Crystal	Symmetry	Functional	Remark	Result	experiment
Cd2V2O7	C2/m	r²SCAN	-	optical dielectric constant 4.27; ionic permittivity 7.74; index of refraction (n) 2.07; Δn 0.047; sub-gap reflectivity R 0.121; α$_e$ 19.3 Å³ per formula unit	-
Ag4 Hf1 Se4	I$\bar{4}$2m, no. 121	r2SCAN and r2SCAN+rVV10	-	optical dielectric constant 6.66; ionic permittivity 2.09; index of refraction (n) 2.58; Δn 0.047; sub-gap reflectivity R 0.195; α$_e$ 35.7 Å³ per formula unit	-
Ba5 Bi2 O10	Cc, no. 9	HSE06	-	optical dielectric constant 3.84; index of refraction (n) 1.96; Δn 0.095; sub-gap reflectivity R 0.105; α$_e$ 36.5 Å³ per formula unit	-
pyrochlore Gd$_2$Ti$_2$O$_7$	-	HSE06	-	optical dielectric constant 4.98; index of refraction (n) 2.23; Δn 0.000; sub-gap reflectivity R 0.145; α$_e$ 17.9 Å³ per formula unit	Gd2Ti2O7 (Fd-3m): refractive index = 2.34 (film, approximate)
Fe1 Na1 O8 S2	C2/m, no. 12	HSE06	-	optical dielectric constant 2.84; index of refraction (n) 1.69; Δn 0.118; sub-gap reflectivity R 0.065; α$_e$ 13.4 Å³ per formula unit	-
Bi1 Cu1 O2	P2$_1$/m, no. 11	HSE06	-	optical dielectric constant 5.59; index of refraction (n) 2.36; Δn 0.288; sub-gap reflectivity R 0.164; α$_e$ 9.06 Å³ per formula unit	-
α-quartz-type GaAsO4	P3121	r²SCAN	-	optical dielectric constant 2.91; ionic permittivity 3.08; index of refraction (n) 1.71; Δn 0.028; sub-gap reflectivity R 0.068; α$_e$ 7.68 Å³ per formula unit	-
As1 Bi1 Sr3	Pmmn, no. 59	r2SCAN and r2SCAN+rVV10	-	optical dielectric constant 8.49; index of refraction (n) 2.91; Δn 0.059; sub-gap reflectivity R 0.239; α$_e$ 30.6 Å³ per formula unit; highest LO frequency of the IR-active modes 184 1/cm	-
Mn1 O6 Sn2 Zn1	R3, no. 146	r2SCAN+U and HSE06	-	optical dielectric constant 4.00; ionic permittivity 9.02; index of refraction (n) 2.00; Δn 0.070; sub-gap reflectivity R 0.111; α$_e$ 14.0 Å³ per formula unit	-
Gd2 O2 Te1	I4/mmm, no. 139	HSE06	-	optical dielectric constant 6.22; index of refraction (n) 2.49; Δn 0.278; sub-gap reflectivity R 0.183; α$_e$ 15.0 Å³ per formula unit	-
Er1 O4 V1	I4$_1$/amd, no. 141	r²SCAN	-	optical dielectric constant 4.01; ionic permittivity 7.14; index of refraction (n) 2.00; Δn 0.188; sub-gap reflectivity R 0.111; α$_e$ 9.28 Å³ per formula unit	-
Cr1 La3 N5	I4/mcm, no. 140	r²SCAN	has imaginary modes	optical dielectric constant 9.45; index of refraction (n) 3.07; Δn 0.118; sub-gap reflectivity R 0.259; α$_e$ 23.4 Å³ per formula unit; highest LO frequency of the IR-active modes 872 1/cm	-
S3 Ti1	Cmcm, no. 63	HSE06	-	optical dielectric constant 8.50; index of refraction (n) 2.92; Δn 0.878; sub-gap reflectivity R 0.239; α$_e$ 12.9 Å³ per formula unit	-
F1 Ho4 Na5 O16 Si4	I$\bar{4}$, no. 82	r²SCAN	-	optical dielectric constant 2.96; ionic permittivity 8.35; index of refraction (n) 1.72; Δn 0.014; sub-gap reflectivity R 0.070; α$_e$ 33.5 Å³ per formula unit	-
Bi1 Cu1 O3	Pnma, no. 62	r²SCAN	-	optical dielectric constant 8.49; ionic permittivity 7.73; index of refraction (n) 2.91; Δn 0.499; sub-gap reflectivity R 0.239; α$_e$ 12.3 Å³ per formula unit	-
F8 Ni1 Y2	C2/m, no. 12	r2SCAN+U and HSE06	-	optical dielectric constant 2.32; ionic permittivity 5.54; index of refraction (n) 1.52; Δn 0.047; sub-gap reflectivity R 0.043; α$_e$ 10.4 Å³ per formula unit	-
iodide sodalite (Na$_4$Al$_3$Si$_3$O$_{12}$I)	-	HSE06	-	optical dielectric constant 2.30; index of refraction (n) 1.52; Δn 0.000; sub-gap reflectivity R 0.042; α$_e$ 26.3 Å³ per formula unit	-
MnAlW2O8	Pc	HSE06	-	optical dielectric constant 5.21; index of refraction (n) 2.28; Δn 0.168; sub-gap reflectivity R 0.153; α$_e$ 17.9 Å³ per formula unit	-
Ba1 Mo3 O10	P2$_1$/c, no. 14	HSE06	-	optical dielectric constant 4.11; index of refraction (n) 2.03; Δn 0.217; sub-gap reflectivity R 0.115; α$_e$ 23.6 Å³ per formula unit	-
O4 Ti1 Zn2	P4$_3$22, no. 95	HSE06	-	optical dielectric constant 4.36; index of refraction (n) 2.09; Δn 0.007; sub-gap reflectivity R 0.124; α$_e$ 9.51 Å³ per formula unit	O4 Ti1 Zn2 (Fd-3m): refractive index = 2.17 (at 589 nm)
Pr2Ti2O5S2	I4/mmm	HSE06	-	optical dielectric constant 5.65; index of refraction (n) 2.38; Δn 0.008; sub-gap reflectivity R 0.166; α$_e$ 25.4 Å³ per formula unit	-
La3 O14 Ti4 Y1	R$\bar{3}$m, no. 166	r²SCAN	has imaginary modes	optical dielectric constant 5.54; index of refraction (n) 2.35; Δn 0.000; sub-gap reflectivity R 0.163; α$_e$ 39.8 Å³ per formula unit; highest LO frequency of the IR-active modes 695 1/cm	-
Ba1 Er2 O10 Si3	P2$_1$/m, no. 11	HSE06	-	optical dielectric constant 2.94; index of refraction (n) 1.72; Δn 0.025; sub-gap reflectivity R 0.069; α$_e$ 20.0 Å³ per formula unit	-
Ba1 Hf2 O5	C2/m, no. 12	r²SCAN	-	optical dielectric constant 3.96; ionic permittivity 22.7; index of refraction (n) 1.99; Δn 0.025; sub-gap reflectivity R 0.110; α$_e$ 14.1 Å³ per formula unit	-
ZnCoCr4O8	F-43m	HSE06	-	optical dielectric constant 4.51; index of refraction (n) 2.12; Δn 0.000; sub-gap reflectivity R 0.130; α$_e$ 18.7 Å³ per formula unit	-
Ho1 S2 Tl1	R$\bar{3}$m, no. 166	HSE06	-	optical dielectric constant 6.41; index of refraction (n) 2.53; Δn 0.126; sub-gap reflectivity R 0.188; α$_e$ 15.6 Å³ per formula unit	-
Ca1 Sr4 Te5	I4/mmm, no. 139	r2SCAN and r2SCAN+rVV10	-	optical dielectric constant 5.48; ionic permittivity 5.31; index of refraction (n) 2.34; Δn 0.002; sub-gap reflectivity R 0.161; α$_e$ 51.6 Å³ per formula unit	-
ZnWN2	P63mc	HSE06	-	optical dielectric constant 11.0; index of refraction (n) 3.31; Δn 0.542; sub-gap reflectivity R 0.287; α$_e$ 7.74 Å³ per formula unit	-
CdCl2-type CoCl$_2$	-	r2SCAN+U+rVV10 and HSE06	-	optical dielectric constant 3.41; ionic permittivity 2.03; index of refraction (n) 1.85; Δn 0.192; sub-gap reflectivity R 0.089; α$_e$ 6.67 Å³ per formula unit	refractive index = 1.51 (at 630 nm)
Nowotny–Juza LiCdAs	-	r²SCAN	-	optical dielectric constant 11.6; ionic permittivity 7.68; index of refraction (n) 3.41; Δn 0.000; sub-gap reflectivity R 0.298; α$_e$ 11.5 Å³ per formula unit	-
Al1 In1 N2	I$\bar{4}$2d, no. 122	r²SCAN	-	optical dielectric constant 5.60; ionic permittivity 4.58; index of refraction (n) 2.37; Δn 0.032; sub-gap reflectivity R 0.165; α$_e$ 7.35 Å³ per formula unit	-
Fe2Mo3O8	Cmc21	HSE06	-	optical dielectric constant 6.08; index of refraction (n) 2.47; Δn 0.482; sub-gap reflectivity R 0.179; α$_e$ 22.0 Å³ per formula unit	Fe2Mo3O8 (P63mc): electronic permittivity = 5 (single crystal, along c, oscillator fit of polarised infrared reflectivity)